DFT results

## intermetallic LiTaOsPb (F-43m)
PBEsol results
average volume per atom: 16.2 Å3/atom

## intermetallic CaPd3ZnAl (P2/m)
r2SCAN results
average volume per atom: 17.5 Å3/atom

## intermetallic BaAuZnGa2 (I-4m2)
HSE06 results
elastic stiffness constant C33: 69.28 GPa
elastic stiffness constant C44: 27.55 GPa
Poisson's ratio νH in the Hill approximation: 0.312
longitudinal wave velocity of the polycrystalline aggregate: 3.319 km/s
transverse wave speed cT in a polycrystalline solid: 1.734 km/s
Debye temperature ΘD from the average sound velocity: 203.5 K

## Ag2CdSnS2Se2 (Fmm2)
PBEsol results
remark: without LO-TO splitting
top zone-centre optical mode: 308 cm^-1

## SbSeCl (P3m1)
rev-vdW-DF2 results
lowest q = 0 optical phonon frequency ν_opt (minus sign if imaginary): 96.44 cm^-1
directionally averaged lattice thermal conductivity κL at 300 K: 2.198 W m-1 K-1
κL perpendicular to c at 300 K: 2.858 W m-1 K-1
lattice thermal conductivity in the c direction at 300 K: 0.877 W m-1 K-1
average κL at 300 K (isotopically pure): 2.210 W m-1 K-1

## PtPd (P63/mmc)
r2SCAN results
average volume per atom: 15.1 Å3/atom

## ordered Zr0.25Ti0.75S2 (R-3m)
WC results
theoretical band-gap energy: 0.00 eV

## In3Al2N2As3 (R3m)
LDA results
theoretical band-gap energy: 0.00 eV

## Ti4TaWAl6 (C2/m)
WC results
remark: doubtful: it includes the strain energy of another functional's geometry
heat of formation: -0.32 eV per atom

## BaTiMnP2O (Pmmm)
r2SCAN results
remark: doubtful: two programs disagree under PBEsol
b-axis length: 4.100 Å

## PbGe8Si3 (P3m1), +2.25% shear strain between [1-100] and [11-20]
GFN1-xTB (tight binding) results
remark: without LO-TO splitting
top zone-centre optical mode: 374 cm^-1

## rubidium magnesium iodide Rb2MgI4 (I4/mmm), with the lattice vectors of Cs2MgI4
LAK results
theoretical band-gap energy: 3.07 eV

## orthorhombic Sb2Se3 (Pnma)
rVV10 results
heat of formation: -0.25 eV per atom
experimental value: formation enthalpy -128 kJ/mol (at 298.15 K, by direct synthesis calorimetry)

## intermetallic ZrInGa2 (I-4m2)
rev-vdW-DF2 results
heat of formation: -0.40 eV per atom

## intermetallic NbV5Ir2 (P-4m2)
r2SCAN results
heat of formation: -0.51 eV per atom

## ZnScSe2 (R-3m), on the lattice of MgScSe2
HISS results
density of states N(E) averaged over approximately EF ± 0.2 eV: 0.383 states/eV per atom
mean Fermi speed: 4.157 10⁵ m/s

## intermetallic YPd2Al3 (P6/mmm), +1.5% (10-10) biaxial strain
PBEsol results
average volume per atom: 17.5 Å3/atom

## pseudocubic Si3P4 (P-43m)
MACE-MPA-0+D3(BJ) (machine-learned potential) results
average volume per atom: 18.2 Å3/atom

## ordered Mg0.25Cd0.25Zn0.5Te0.75S0.25 (Cm)
r2SCAN results
direction-averaged hole mass mh (harmonic mean): 0.285 m0
highest zone-center phonon frequency of the computed cell: 303.1 cm^-1
formation energy referenced to the Cm phases of MgCdZn2S4 and MgCdZn2Te4: 44.70 meV atom⁻¹

## CuInSi2O6 (R32)
r2SCAN results
remark: without LO-TO splitting
top zone-centre optical mode: 839 cm^-1

## ordered Sn0.5Ge0.5O2 (Pmmm), +1.5% uniaxial strain parallel to [100]
rigid-ion Morse (force field) results
lowest q = 0 optical phonon frequency ν_opt (minus sign if imaginary): 92.69 cm^-1

## strontium silicide SrSi2 (P6_3/mmc)
PBEsol results
electrical resistivity at 300 K: 28.8 μΩ cm

## YZrAg4 (Cmmm)
optB88-vdW results
remark: doubtful: it includes the strain energy of another functional's geometry
heat of formation: -0.22 eV per atom

## BaPdO3 (P63mc), -1.2% uniaxial strain along [11-20]
r2SCAN results
average volume per atom: 15.0 Å3/atom